DFT results

Experiment gives BiVO4 (Pbcn) a volume of 13.51 Å³/atom (diffraction). Calculations on tetragonal scheelite bismuth vanadate [I4_1/a, No. 88] with hybrid DFT (HSE06) yield a volume of 12.7 Å³/atom. With DFT (r2SCAN), we obtain for Ca3Ba3SeS5 [Cm, No. 8] a density of 3.759 g/cm³, a mean distance to the nearest neighbour of 2.965 Å, a lattice constant a of 7.454 Å, a lattice constant b of 12.91 Å, a lattice constant c of 7.507 Å and a β of the conventional cell of 109.3 °. With rMS-RPBEl, we obtain for Pb2VI6 [C2/m, No. 12] a net magnetic moment of 0.33 μB/atom. Calculations on Al2CuCo [Fm-3m, No. 225] with DFT (PBEsol) yield a lowest optical phonon at the zone centre (negative if imaginary) of 158.4 cm⁻¹, an electron-phonon coupling constant λ of 0.339 and an electrons' mean free path at 300 K of 10.64 nm. Calculations on Zr2Ta2Cu [I4/mmm] with PET-OMAD-S (machine-learned potential) yield an elastic constant C44 of 54.47 GPa, a Poisson's ratio (Hill average) of 0.359, a longitudinal speed of sound in a polycrystal of 4.047 km/s, a transverse speed of sound in a polycrystal of 1.900 km/s and an elastic Debye temperature of 242.2 K. Calculations on Sc3YC2Se2 [P3m1, No. 156] with DFT (PBEsol) yield a volume of 16.8 Å³/atom. With PET-OMAD-S (machine-learned potential), we obtain for Mg2STe [R-3m, No. 166] a volume of 21.4 Å³/atom. Calculations on Ga2IrRu [P4/mmm, No. 123] with PET-OMAD-S (machine-learned potential) (remark: without LO-TO splitting) yield a highest zone-center phonon frequency of 246 cm-1. Calculations on Cd3HgS2Se2 [R3m] (+3% biaxial strain in the (10-10) plane) with DFT (r2SCAN) yield a calculated band gap of 0.41 eV. With DFT (r2SCAN), we obtain for LaAlTa2O8 [P2/m] a hole mass (harmonic mean over directions) of 2.252 m_e. Calculations on InCsF2Cl2 [P4/mmm, No. 123] with PET-MAD-S 1.6 (machine-learned potential) yield a shear modulus (Hill average) of 19.17 GPa, a Young's modulus (Hill average) of 50.01 GPa, an elastic constant C11 of 108.3 GPa, an elastic constant C12 of 15.58 GPa, an elastic constant C13 of 26.22 GPa and an elastic constant C33 of 49.56 GPa. Calculations on Ag2RuSc3 [P4/mmm, No. 123] (+1% strain applied along the [001] axis) with PET-OMat-S (machine-learned potential) yield an energy relative to the unstrained cell of 0.437 meV/atom and a uniaxial stress, positive in tension of 0.714 GPa. Calculations on La2CuN2 [I4/mmm, No. 139] with DFT (PBEsol) yield a bulk modulus of 114 GPa. Calculations on Au3K3P2 [R-3m, No. 166] with DFT (r2SCAN) yield a static dielectric constant of 13.7. With MACE-MPA-0+D3(BJ) (machine-learned potential), we obtain for Ga2ZnSeSTe2 [P1, No. 1] (biaxially strained by -3% in the (100) plane) an energy relative to the unstrained cell of 11.25 meV/atom and a mean in-plane stress, positive in tension of -2.349 GPa. In experiments on InP (phase not stated), the band gap is 1.35 eV (direct, approximate). With BLYP, we obtain for InP [P42/mnm] (remark: doubtful: the gap is so narrow that the bands may be crossed or inverted) a calculated band gap of 0.10 eV. Calculations on Zn2Cd2Se3Te [C2, No. 5] with DFT (PBEsol) yield a formation energy of -0.55 eV/atom. Calculations on Pt3Ti3Ge2C [I-4m2, No. 119] with DFT (PBEsol) yield a lowest optical phonon at the zone centre (negative if imaginary) of 66.72 cm⁻¹. Calculations on Ge2S3 [R-3, No. 148] with r²SCAN+rVV10 yield a volume of 21.2 Å³/atom. With DFT (r2SCAN), we obtain for Ta2VC3 [P4/nmm] (on the lattice of Ta2NbC3) a density of states within about 0.4 eV of the Fermi level of 0.443 states/eV per atom. With DFT (PBEsol), we obtain for AlInCaGe2 [P3m1, No. 156] a bulk modulus of 55 GPa. With hybrid DFT (HSE06), we obtain for AlW5N6 [P3m1, No. 156] a formation energy of -0.17 eV/atom. Calculations on Zr2S [P-3m1, No. 164] with DFT (LDA) yield a volume of 19.2 Å³/atom. Calculations on Al2VHf [I4/mmm, No. 139] with MS2 (remark: doubtful: it includes the strain energy of another functional's geometry) yield a formation energy of -0.29 eV/atom. Calculations on Al2FeMn [P4/mmm, No. 123] (biaxially strained by +1% in the (100) plane) with DFT (LDA) yield a density of states within about 0.2 eV of the Fermi level of 0.893 states/eV per atom, a mean Fermi velocity of 2.570 10⁵ m/s, a spin polarisation near the Fermi level of -44.48 % and a largest spin moment on one atom of 2.026 μB. With DFT (r2SCAN), we obtain for CuPt [Pmmn, No. 59] (with the lattice vectors of PtPd) a mean distance to the nearest neighbour of 2.710 Å and a mean distance from the Cu site to its 12 nearest neighbours of 2.764 Å. With vdW-DF-C09, we obtain for Al5NP3Sb [Cm, No. 8] a density of states within about 0.4 eV of the Fermi level of 0.089 states/eV per atom. Calculations on PbSnGe4 [Imm2, No. 44] (applied [010]–[100] shear of +2.25%) with hybrid DFT (HSE06) (remark: without LO-TO splitting) yield a highest zone-center phonon frequency of 278 cm-1. In experiments on unstrained NiMoO4 (C2/m), the ordered moment is 1.45 μB (for Ni, 1.5 K, neutron powder diffraction). Calculations on wolframite-type NiMoO4 [P2/c] (-1% biaxial strain in the (001) plane) with r²SCAN+rVV10 (remark: not the ground state) yield a largest spin moment on one atom of 1.632 μB, an energy relative to the unstrained cell of 1.931 meV/atom and a mean in-plane stress, positive in tension of -3.000 GPa. Calculations on InGa4As5 [I-4m2, No. 119] with DFT (PBEsol) yield a volume of 23.7 Å³/atom. Calculations on Sn2Mn3VC2 [P3m1, No. 156] (with the lattice vectors of VMn3Ga2C2) with DFT (PBEsol) (remark: doubtful) yield a lowest optical phonon at the zone centre (negative if imaginary) of 91.06 cm⁻¹. With DFT (PBEsol), we obtain for La4S2TeSeH4 [C2/m, No. 12] a calculated smallest direct gap of 1.865 eV.